Compound & Symmetry & Case & Functional & Result & observed \\
\hline
X2-Y2SiO5 & C2/c & neutral Y vacancy, Y-rich & r²SCAN & formation energy 13.97 eV & - \\
InSbSe3 & Cmc21, No. 36 & - & HSE & theoretical least direct gap 1.31 eV; theoretical band gap with spin-orbit coupling 0.51 eV & InSbSe3 (Pnma): band gap 0.92 eV (optical measurement); InSbSe3 (α, orthorhombic): band gap 1.1 eV \\
Ti2ZnN & P63/mmc & (0001) surface & RPBE & adsorption energy of N by RPBE -2.22 eV & - \\
Zr3GaN & Cmcm, No. 63 & - & r²SCAN & theoretical band gap 0.00 eV & - \\